Experimentally, LiGaO2 (Pna21) has a volume of 10.75 Å³/atom (diffraction). Within r2SCAN+rVV10, lithium metagallate (LiGaO2) in Pnma, No. 62 is found to have a volume of 10.3 Å³ per atom.